Computed values

[r²SCAN] trigonal Li2Mg2W2O9 (space group No. 165): volume = 10 Å³/atom
[r²SCAN] tetragonal NaFe4Al8 (space group No. 139): largest atomic moment = 2.11 μB, magnetisation = 0.48 T, size of the spin polarisation at Fermi level = 21 %, lead of parallel spins over the best other order = 24.1 meV per magnetic atom
[r2SCAN+U] monoclinic Sr2MnTeO6 (space group No. 12): energy of formation = -2.4 eV/atom
[r2SCANh] rock salt ThN: density = 11.89 g/cm³; vs measured: density 11.9 g/cm³
[r²SCAN] rhombohedral Mg(BrO3)2 (space group No. 148): density = 3.46 g/cm³, cohesive energy = 2.88 eV/atom
[r²SCAN] orthorhombic Rb2MnTe2 (space group No. 72): density = 4.00 g/cm³, energy above competing phases = -38 meV/atom, cohesive energy = 2.95 eV/atom
[HSE06] cuprite-type Ag2O: calculated least direct gap = 1.11 eV, density = 7.00 g/cm³, energy above competing phases = -60 meV/atom; vs measured: band gap 1.2 eV (300 K), density 7.14 g/cm³ (298 K)
[r²SCAN] monoclinic NbIBr3 (space group No. 12): energy of formation = -1.0 eV/atom
[r2SCAN+U] KScV3O5 (space group R3m) (remark: the magnetic order is undecided): largest atomic moment = 2.14 μB, magnetisation = 0.25 T, size of the spin polarisation at Fermi level = 23 %, lead of parallel spins over the best other order = -190 meV per magnetic atom
[r²SCAN] ThNBr (space group P4/nmm), no spin: bulk modulus = 36 GPa
[r²SCAN] orthorhombic LiCu2O2 (space group No. 63): energy of formation = -1.1 eV/atom; vs measured: LiCu2O2 (Pnma): formation enthalpy -555.8 kJ/mol (powder, 298 K, HCl solution calorimetry at room temperature)
[r²SCAN] monoclinic BiBO3 (space group No. 9): density = 6.92 g/cm³, cohesive energy = 5.38 eV/atom
[r²SCAN] cubic W6Co16Si7 (space group No. 225): calculated band gap = 0.0 eV
[r²SCAN] Y2MnCo3 (space group P6/mmm): net moment = 0.0 μB/atom
[r²SCAN] rhombohedral Y(HCO2)3 (space group No. 160): volume = 9 Å³/atom
[r²SCAN] hexagonal ThCuGe (space group No. 194): calculated band gap = 0.0 eV
[G₀W₀@r2SCAN] Tl2CdSnSe4 (space group I-42m), start: r²SCAN: least direct gap by G0W0 from r2SCAN = 1.54 eV, excess of the least direct gap over the band gap by G0W0 from r2SCAN = 0.00 eV; vs measured: band gap 1.39 eV (optical)
[r2SCAN+rVV10] CsAg2I3 (space group Cmcm): bulk modulus = 14 GPa
[r²SCAN] orthorhombic ScTi2CuB5 (space group No. 63): volume = 10 Å³/atom
[G0W0 with the Bethe-Salpeter equation (from r2SCAN)] orthorhombic LiBO2 (space group No. 19) (remark: estimated for the indirect exciton, with the direct one at 10.43 eV): calculated optical gap by G0W0 and the Bethe-Salpeter equation = 10.23 eV; vs measured: LiBO2 (P21/c): optical gap 7.56 eV (vacuum-UV transmission cutoff)
[r²SCAN] rhombohedral Mn2Be12C7 (space group No. 148): volume = 8 Å³/atom
[r²SCAN] orthorhombic CsLaZnTe3 (space group No. 63): energy of formation = -1.4 eV/atom
[r²SCAN] monoclinic VO2F (space group No. 9): net moment = 0.0 μB/atom
[r²SCAN] tetragonal Ba2AgFeO4 (space group No. 123): lead of parallel spins over the best other order = -221 meV per magnetic atom
[r²SCAN] orthorhombic MnGaIr2O5F3 (space group No. 31): density = 8.06 g/cm³, energy above competing phases = 48 meV/atom, cohesive energy = 4.87 eV/atom, states at Fermi level = 0.23 per eV per atom
[r²SCAN] orthorhombic BaLaCuSe3 (space group No. 63): density = 5.67 g/cm³, energy above competing phases = -48 meV/atom, cohesive energy = 4.78 eV/atom
[r2SCAN+rVV10] cubic RbI3 (space group No. 205): net moment = 0.0 μB/atom
[r²SCAN] tetragonal Cu2ZnTiS4 (space group No. 82): net moment = 0.0 μB/atom
[r2SCAN+rVV10] TiSCl (space group Pmmn): net moment = 0.0 μB/atom
[r²SCAN] tetragonal Cs2CuSb (space group No. 84): density = 4.53 g/cm³, energy above competing phases = 46 meV/atom, cohesive energy = 2.34 eV/atom
[r2SCAN+rVV10] rhombohedral Cs2Ac3SbPo4 (space group No. 166): density = 6.87 g/cm³, energy above competing phases = 5 meV/atom, cohesive energy = 4.08 eV/atom
[r²SCAN] orthorhombic ZrCuP (space group No. 62): calculated band gap = 0.0 eV